Calculated properties

1. Ta14NbAl (space group Cmmm): DFT (r2SCAN) theoretical band gap with spin-orbit coupling 0.00 eV
2. Ag3AuTe2 (space group Ibam): hybrid DFT (HSE06) theoretical band gap with spin-orbit coupling 0.00 eV [measured: Ag3AuTe2 (cubic petzite, I4132): band gap = 0.58 eV (powder, 300 K, UV-Vis-NIR diffuse reflectance)]
3. Sr2RhCu3Sb4 (space group P-4m2): DFT (r2SCAN) theoretical band gap with spin-orbit coupling 0.00 eV
4. CsK3Au4 (space group R-3m): hybrid DFT (HSE06) (remark: HSE06's gap comes out well under the semilocal one, so its electrons may have settled in another state) theoretical band gap with spin-orbit coupling 0.00 eV
5. AgSn2Bi (space group R-3m): r2SCAN+rVV10 theoretical band gap with spin-orbit coupling 0.00 eV
6. K3NaTl4Br8 (space group R-3m): hybrid DFT (HSE06) theoretical band gap with spin-orbit coupling 3.74 eV
7. Sr3PtIn3 (space group C2/m): DFT (r2SCAN) theoretical band gap with spin-orbit coupling 0.00 eV
8. Ni2PdPt6 (space group C2/m): DFT (r2SCAN) theoretical band gap with spin-orbit coupling 0.00 eV
9. Li2PaTi2S6 (space group C2/m): DFT (r2SCAN) theoretical band gap with spin-orbit coupling 0.00 eV
10. TiTa2W (space group Fm-3m): DFT (r2SCAN) theoretical band gap with spin-orbit coupling 0.00 eV
11. Ta3Nb4Sn (space group P4/mmm): DFT (r2SCAN) theoretical band gap with spin-orbit coupling 0.00 eV
12. BaPt3Al5 (space group Cmcm): DFT (r2SCAN) theoretical band gap with spin-orbit coupling 0.00 eV
13. Sc4Ta2In3C3 (space group C2/c): DFT (r2SCAN) theoretical band gap with spin-orbit coupling 0.00 eV
14. EuGaSn (space group P63/mmc): DFT (r2SCAN) theoretical band gap with spin-orbit coupling 0.00 eV
15. La6PtSe2S3 (space group C2/m): r2SCAN+rVV10 theoretical band gap with spin-orbit coupling 0.00 eV
16. La2Ir2Zn3 (space group C2/m): DFT (r2SCAN) theoretical band gap with spin-orbit coupling 0.00 eV
17. HfV2B4 (space group Immm): DFT (r2SCAN) theoretical band gap with spin-orbit coupling 0.00 eV
18. Hf4Zn3Al (space group Pmm2): DFT (r2SCAN) theoretical band gap with spin-orbit coupling 0.00 eV
19. Ca2AgSn8 (space group P4/mmm): DFT (r2SCAN) theoretical band gap with spin-orbit coupling 0.00 eV
20. SrPd3AuIn (space group P-6m2): DFT (r2SCAN) theoretical band gap with spin-orbit coupling 0.00 eV
21. YMgAu (space group P-62m): DFT (r2SCAN) theoretical band gap with spin-orbit coupling 0.00 eV
22. HfZr2IrAu2In3 (space group Amm2): DFT (r2SCAN) theoretical band gap with spin-orbit coupling 0.00 eV
23. In2TeSe (space group I41/amd): r2SCAN+rVV10 theoretical band gap with spin-orbit coupling 0.00 eV
24. Sr2GeSbAs (space group P21/m): hybrid DFT (HSE06) theoretical band gap with spin-orbit coupling 0.00 eV
25. Ti2Ta5Nb (space group I4/mmm): DFT (r2SCAN) theoretical band gap with spin-orbit coupling 0.00 eV
26. Sr2Pt4Sb3As (space group P-4m2): hybrid DFT (HSE06) theoretical band gap with spin-orbit coupling 0.00 eV
27. LaMg2Au2Ge2 (space group R-3m): DFT (r2SCAN) theoretical band gap with spin-orbit coupling 0.00 eV
28. Hf3NbO (space group Pm-3m): DFT (r2SCAN) theoretical band gap with spin-orbit coupling 0.00 eV
29. Sr3Pt3In (space group C2/m): DFT (r2SCAN) theoretical band gap with spin-orbit coupling 0.00 eV
30. AuIn2 (space group C2/m): DFT (r2SCAN) theoretical band gap with spin-orbit coupling 0.00 eV [measured: AuIn2 (Fm-3m): band gap = 0 eV (a metal, no gap)]
31. BaSbTeO6 (space group P312): DFT (r2SCAN) theoretical band gap with spin-orbit coupling 0.00 eV
32. CeZrTaN3 (space group P21/m): hybrid DFT (HSE06) theoretical band gap with spin-orbit coupling 0.00 eV